scheelite-type barium molybdate, (001) slab, 6.3 Å thick by DFT-LDA => theoretical Eg (direct) 4.026 eV [experiment: BaMoO4 (I41/a): optical gap = 4.43 eV (at an unstated temperature, by optical absorption, on a single crystal)]
SnPbSr2O6 in P21/c by HISS (remark: doubtful) => harmonic average of the effective mass of holes over crystal directions 0.810 mₑ
MnKF2Cl2 in C2/m by r2SCAN meta-GGA (remark: not the ground state) => length of lattice vector a 9.780 Å, b 7.260 Å, unit-cell parameter c 3.702 Å
Pd5Rh in Cmmm, (100) slab, 7.7 Å thick by PET-OMat-S (machine-learned potential) => surface energy γ 1.60 J m-2
Ga3N2As in P63mc, Mg substituting for Ga (next to 4 N), 1 in 24 by N12 => theoretical energy of the lowest unoccupied state relative to the highest occupied state 0.000 eV
Ti6NO2 in P-31m, neutral point defect O_i, cell size N_atoms = 27 by r2SCAN meta-GGA => maximum atomic displacement in the host lattice 0.086 Å
Au2NiSc3 in P-3m1, (10-10) slab, 8.0 Å thick by r2SCAN meta-GGA => surface energy γ 1.37 J m-2
MoTaN in P4/nmm, point defect Mn_Mo, on 1 of 8 sublattice sites by DFT-LDA (remark: doubtful: it includes the strain energy of another functional's geometry) => substitution energy E_sub 0.23 eV
CoIr3 in Imm2, (100) slab, 5.4 Å thick by HSE12s => total magnetic moment per atom 1.16 Bohr magnetons per atom
Y4CuAg3Se8 in P3m1 by MACE-MPA-0 (machine-learned potential) => heat of formation -1.22 eV/atom
Ni5Ir5La2 in Pmmm, point defect Co_Ir (next to 4 Ir and 4 Ni), on 1 of 10 sublattice sites by r2SCAN meta-GGA => length of lattice vector a 4.017 Å, b 5.277 Å, unit-cell parameter c 8.829 Å, doped-site bond distance d_avg, averaged over the 8 nearest neighbours 2.502 Å, lattice volume change on a per-atom basis -1.333 %
Al2HfMg in P4/mmm, point defect Ag_Mg, on 1 of 8 sublattice sites by r2SCAN meta-GGA (remark: doubtful) => substitution energy E_sub -0.17 eV
Pt4SSe5Te2 in Pm, neutral point defect V_Te (site 2 of 2), cell size N_atoms = 24 by r2SCAN+D3(BJ) => N(E) within ~0.4 eV of EF 0.309 states/eV per atom
VW3S5Se3 in Pm by PBEsol+DMFT => maximum dynamically screened moment of a d shell in the paramagnetic state 0.313 μB, largest equal-time local magnetic moment of any d shell 1.814 μB
Ge5S2Se2Te in Cm by MACE-MPA-0 (machine-learned potential) (remark: doubtful: it relaxed to a cell whose proportions differ from the given one's by over 8%) => bulk elastic modulus 24 GPa
Tl2FrCl3 in I4/mmm by r2SCAN meta-GGA => heat of formation -1.47 eV/atom